Simulation summary

DFT (PBEsol) gives rhombohedral Ag1 Mg1 Pd1 Sr1 [R3m] (remark: without LO-TO splitting) a highest optical phonon frequency at Γ of 277 cm-1. SevenNet-0 (machine-learned potential) gives tetragonal Au1 Pd1 Pt1 Ti1 [I-4m2] a ΔEf of -0.66 eV atom⁻¹. rVV10 gives triclinic H4 Se3 Te1 Tl4 [P1] a Debye temperature from elastic wave velocities of 113.5 K. As measured, NaH (Fm-3m) has a refractive index of 1.47 (at 589 nm, 298 K). DFT (PBEsol) gives NaH [P63/mmc] a one-third of the trace of the high-frequency dielectric tensor of 3.250, a n∞ (orientational average) of 1.803 and a linear birefringence (e-ray index minus o-ray index) of -0.022. DFT (LDA) gives hexagonal Br1 F2 Na1 [P63/mmc] (-0.5% [0001] uniaxial strain) a theoretical energy band gap of 1.36 eV. PET-OMAD-S+D3(BJ) (machine-learned potential) gives rhombohedral ordered Hg0.25Zn0.75S0.25Te0.75 [R3m] a mean atomic volume of 26.2 Å3/atom. DFT (LDA) gives Cu3Au-type NiPt3 a DOS near EF (about ±0.2 eV) of 1.610 states/eV per atom, a mean Fermi speed of 2.892 10⁵ m/s and a maximum local spin moment of 0.610 μ_B. DFT (PBEsol) predicts that rhombohedral O8 Sr3 V2 [R-3m] ((0001) biaxial strain, ε = -3.6%) has a strain energy Es of 16.22 meV/atom and a mean in-plane normal stress in the tension-positive convention of -5.578 GPa. PET-OMAD-S (machine-learned potential) gives TaMo3C2N2 [P3m1] a second-order elastic constant C44 of 247.3 GPa, a Hill-averaged Poisson ratio of 0.239, a longitudinal sound speed in the polycrystalline material of 7.648 km s⁻¹, a polycrystalline shear wave velocity of 4.478 km s⁻¹ and a Debye temperature from elastic wave velocities of 680.3 K. SCAN0 predicts that monoclinic Cs2 S3 Si1 [C2/m] (-0.75% [010] uniaxial strain) has a theoretical energy band gap of 4.99 eV. DFT (LDA) gives tetragonal Se1 V2 [P4/nmm] a DOS near EF (about ±0.2 eV) of 0.819 states/eV per atom. SCAN0 gives KNbTe2 [P-6m2] a theoretical Eg^dir of 1.784 eV. DSH gives C2H6Zn [P21/c] (at 0.5 GPa) a theoretical Eg^dir of 7.376 eV. AM05 predicts that Y2IrSi2 [P4/mbm] has a ΔEf of -1.01 eV atom⁻¹. Measurements on La2 O3 (Ia-3) find a volume of 18.62 Å³/atom (diffraction). DFT (r2SCAN) predicts that rhombohedral La2 O3 [R-3c] has a mean atomic volume of 17.6 Å3/atom. HISS predicts that trigonal ordered CdSe0.5S0.5 [P3m1] has a theoretical energy band gap of 2.15 eV. BEEF-vdW predicts that TiNb2Ga [P42/mmc] (on the lattice of TiNb2Sn) has a DOS near EF (about ±0.2 eV) of 1.591 states/eV per atom. v2-sregTM predicts that orthorhombic ordered Sn0.5Si0.5O2 [Cmmm] (-1% [001] uniaxial strain) has a theoretical energy band gap of 2.62 eV. HSEsol+SOC predicts that Zr3TiO [Pm-3m] has a bulk elastic modulus of 150 GPa. PET-OMat-S (machine-learned potential) predicts that Mg2Al3In3 [C222] has a ΔEf of 0.06 eV atom⁻¹. DFT (r2SCAN) predicts that monoclinic As1 N1 Sr6 [C2/m] has an average nearest-neighbor distance at the 6-coordinate As site of 3.079 angstrom. DFT (r2SCAN) predicts that cubic Cs1 Sb1 Zn1 [F-43m] has a ΔEf of 0.04 eV atom⁻¹. PET-MAD-S 1.6 (machine-learned potential) predicts that orthorhombic ordered CdS0.6Se0.2Te0.2 [Imm2] has a ΔEf of -0.75 eV atom⁻¹. hybrid DFT (HSE06) predicts that Au4PdIn [C2/m] has a ΔEf of -0.22 eV atom⁻¹. TPSS gives orthorhombic In1 Rh2 Sn3 [Fmm2] a DOS near EF (about ±0.2 eV) of 0.455 states/eV per atom. hybrid DFT (HSE06) gives Cu2Ge [Fm-3m] (remark: without LO-TO splitting) a highest optical phonon frequency at Γ of 214 cm-1. PET-OMat-S (machine-learned potential) gives tetragonal Cu1 Ir1 Ti4 [P4/mmm] a mean atomic volume of 15.5 Å3/atom. hybrid DFT (HSE06) predicts that hexagonal Ag1 Al1 Cu1 [P-6m2] has a second-order elastic constant C13 of 48.50 GPa, a second-order elastic constant C33 of 211.6 GPa, a second-order elastic constant C44 of 31.64 GPa, a Hill-averaged Poisson ratio of 0.299, a longitudinal sound speed in the polycrystalline material of 4.807 km s⁻¹ and a polycrystalline shear wave velocity of 2.576 km s⁻¹. r2SCAN+rVV10 predicts that tetragonal Hf1 Mn1 Pd1 Ti1 [P4mm] (remark: doubtful: it includes the strain energy of another functional's geometry) has a ΔEf of -0.40 eV atom⁻¹. hybrid DFT (HSE06) predicts that Ta2NiAl3 [P63/mmc] has a ΔEf of -0.55 eV atom⁻¹. r2SCAN+SOC gives monoclinic ordered Hf0.5Ti1.5C [Pm] a mean atomic volume of 14.0 Å3/atom. EAM (force field) predicts that Mo3Co3Al2 [R32] has an arithmetic mean of the Voigt and Reuss shear moduli of 50.19 GPa, a VRH-averaged elastic modulus E of 134.4 GPa, a second-order elastic constant C11 of 218.4 GPa, a second-order elastic constant C12 of 110.7 GPa, a second-order elastic constant C13 of 106.5 GPa and a second-order elastic constant C33 of 178.0 GPa.